RbMnF4·H2O (C2/c): calculated and measured properties

Volume: lab: 12.56 Å³/atom (diffraction) | calculated: r2SCAN+U 12.69 Å³/atom